Calculated properties

Task: estimate the HSE06+D3(BJ) result for TaRbOI2Br2 in C2.
Answer: formation energy from the elements -1.71 eV/atom

Task: estimate the r²SCAN+D3(BJ) result for beta1-AlCu3.
Answer: volume per atom 11.8 Å³ per atom

Measurements on AlGa3N4 (alloy, P63mc) find a band gap of 3.95 eV (film, 106 nm, 300 K, spectroscopic ellipsometry).
Task: estimate the HSE06 hybrid DFT result for AlGa3N4 in P3m1 (under biaxial strain of +2.4% in the (0001) plane).
Answer: computed minimum vertical band gap 3.358 eV

Task: estimate the DFT (PBEsol) result for HfAgRbF6 in P312.
Answer: computed minimum vertical band gap 3.268 eV

Task: estimate the MACE-MPA-0 (machine-learned potential) result for NiFeHfSi2 in I-4m2.
Answer: min. optical phonon freq. at Γ (imag. as negative) 95.46 cm-1

Q: What does r2SCAN meta-GGA give for RhNb3 in Pm-3n?
A: The VRH Poisson's ratio is 0.309, the longitudinal wave velocity of the polycrystalline aggregate is 6.040 km/s, the polycrystalline shear wave velocity is 3.173 km/s and the Debye temperature from elastic constants is 410.6 K.

Q: What does MACE-MPA-0 (machine-learned potential) give for InSc2Sb in R-3m?
A: The formation energy from the elements is -0.52 eV/atom.

Task: estimate the PET-MAD-S 1.6 (machine-learned potential) result for Li2Ba2ZrS5 in C2/m.
Answer: formation energy from the elements -2.06 eV/atom